At the LAK level, RuCoIr$_{6}$ in P4/mmm, No. 123 (at 10 GPa) shows a computed VBM–CBM gap of 0.00 eV. According to PET-OMat-S (machine-learned potential), Ta$_{8}$Ge in I4/mmm, No. 139 (lattice parameters set to Ta$_{8}$In values) has a Hill shear modulus of 39.80 GPa, a Young's modulus E in the Hill approximation of 109.8 GPa, an elastic stiffness constant C$_{11}$ of 177.9 GPa, an elastic stiffness constant C$_{12}$ of 150.3 GPa, an elastic stiffness constant C$_{13}$ of 123.2 GPa and an elastic stiffness constant C$_{33}$ of 217.6 GPa. According to r2SCAN, SC16 GaAs in Pa-3 (+1% uniaxial strain along [110]) has a V/N of 21.2 Å³ per atom. Experiment gives unstrained GaAs (F-43m) a volume of 22.59 Å³/atom (diffraction). According to PET-MAD-S 1.6+D3(BJ) (machine-learned potential), RbAgC2 in P4/mmm has a Hill shear modulus of 14.73 GPa, a Young's modulus E in the Hill approximation of 38.33 GPa, an elastic stiffness constant C$_{11}$ of 29.69 GPa, an elastic stiffness constant C$_{12}$ of 18.18 GPa, an elastic stiffness constant C$_{13}$ of 1.37 GPa and an elastic stiffness constant C$_{33}$ of 276.9 GPa. At the LDA level, Bi2Te3 in C2/m (at 2 GPa) shows a computed VBM–CBM gap of 0.00 eV. In experiments on Bi2Te3 (phase not stated) at ambient pressure, the band gap is 0.13 eV (single crystal, 298 K, indirect, from absorption edge shape, optical transmission). According to PBEsol, NaCaIrH$_{6}$ in P4/nmm, No. 129 has a V/N of 10.4 Å³ per atom. At the PET-OMAD-S (machine-learned potential) level, 15R-SiC in R3m (+0.8% uniaxial strain along [1-100]) shows an elastic strain energy of 0.940 meV atom⁻¹ and a longitudinal stress in uniaxial tension (+) or compression (−) of 3.571 GPa. At the MACE-MPA-0 (machine-learned potential) level, ScFe$_{5}$ in P6/mmm, No. 191 (remark: without LO-TO splitting) shows a highest phonon wavenumber at q = 0 (without LO–TO splitting) of 264 cm⁻¹. According to HSE06+D3, CTe$_{2}$ in P4$_{2}$/mnm, No. 136 (remark: without LO-TO splitting) has a highest phonon wavenumber at q = 0 (without LO–TO splitting) of 1138 cm⁻¹. According to r2SCAN+D3(BJ), C$_{3}$H$_{3}$BrN$_{2}$O$_{3}$ in P2$_{1}$/m, No. 11 (under biaxial strain of +1% in the (001) plane, other dimensions fixed) (remark: doubtful) has an electron effective mass m* of 4.94 m_0. According to r2SCAN, TiMnRu$_{2}$ in P4/mmm, No. 123 has a V/N of 14.0 Å³ per atom. At the r2SCAN+D3(BJ) level, C$_{4}$H$_{5}$N$_{3}$O$_{5}$ in P$\bar{1}$, No. 2 (at 2 GPa) shows a computed VBM–CBM gap of 2.67 eV.